According to OFR2, alpha-diplatinum silicide has a lattice parameter a of 3.929 Å and a c lattice constant of 5.960 Å. When Pt2Si (I4/mmm) is measured, a = 3.93, c = 5.91 Å (tetragonal).
According to vdW-DF-cx, beta-cadmium tellurite (Pnma) has a lattice parameter a of 7.365 Å, a lattice parameter b of 14.457 Å and a c lattice constant of 11.035 Å. Measurements on CdTeO3 (Pnma) find a = 7.458, b = 14.522, c = 11.046 Å (293 K, diffraction, on the paper's own axes).
At the hybrid DFT (HSE06) level, tetragonal cadmium phosphide shows a lattice parameter a of 8.798 Å. Measurements on it find a = 8.75, c = 12.28 Å (Zn3P2 type).
According to rev-vdW-DF2, NbCuCs2Se4 (Fddd) has a lattice parameter a of 5.790 Å, a lattice parameter b of 14.446 Å and a c lattice constant of 25.225 Å. When it is measured, a = 5.804, b = 14.486, c = 25.418 Å (293 K, X-ray diffraction, on the paper's own axes).
At the hybrid DFT (HSE06) level, Al2W3O12 (aluminum tungstate) (Pbcn) shows a lattice parameter a of 12.705 Å, a lattice parameter b of 9.088 Å and a c lattice constant of 9.171 Å.
According to RPBE, Hf3Si2 (P4/mbm) has a lattice parameter a of 7.072 Å and a c lattice constant of 3.700 Å. In experiments on it, a = 6.982 Å (powder, Debye-Scherrer X-ray diffraction).
According to DFT (r2SCAN), InLi (Fd-3m) has a lattice parameter a of 6.827 Å. In experiments on InLi (Fd-3m), a = 6.8 Å (B32).
At the revPBE+D3 level, LuCd4O10B3 (Cm) shows a lattice parameter a of 7.972 Å, a lattice parameter b of 15.836 Å, a c lattice constant of 3.459 Å and a unit cell parameter beta of 99.63 deg.
According to PBE+D3, Na2W2O7 (sodium ditungstate) (Cmce) (remark: D3 may have made this false) has a lattice parameter a of 7.255 Å, a lattice parameter b of 12.026 Å and a c lattice constant of 14.820 Å. As measured, Na2W2O7 (Cmce) has a = 7.216, b = 11.899, c = 14.716 Å (diffraction, on the paper's own axes).
According to DFT (r2SCAN), LiIO3 (lithium iodate) (P63) has a lattice parameter a of 5.476 Å and a c lattice constant of 5.144 Å. As measured, it has a = 5.481, c = 5.171 Å (α, single crystal).
At the DFT-PBEsol level, B2 ScAg (Pm-3m) shows a lattice parameter a of 3.383 Å. Measurements on it find a = 3.412 Å (experimental lattice constant quoted from earlier work).
According to r2SCAN-L, chalcopyrite copper gallium sulfide has a lattice parameter a of 5.340 Å and a c lattice constant of 10.548 Å. In experiments on it, a = 5.36 Å (298 K).
According to revPBE+D3, PdSe (palladium(II) selenide) (P42/mbc) has a lattice parameter a of 11.586 Å and a c lattice constant of 6.951 Å. Experimentally, it has a = 11.565, c = 6.998 Å (153 K, diffraction).
According to PBE+D3, Zn2P2S6 (C2/m) has a lattice parameter a of 5.927 Å, a lattice parameter b of 10.265 Å, a c lattice constant of 6.666 Å and a unit cell parameter beta of 107.04 deg. As measured, it has a = 5.958, b = 10.325, c = 6.765 Å (monoclinic layered, single crystal, single-crystal XRD, on the paper's own axes).
At the DFT (r2SCAN) level, ZnCo2O4 (Fd-3m) shows a lattice parameter a of 8.060 Å. When it is measured, a = 8.047 Å (spinel).
According to vdW-DF-cx, C15 Cr2Nb has a lattice parameter a of 6.878 Å. In the lab, it shows a = 6.98 Å (C15).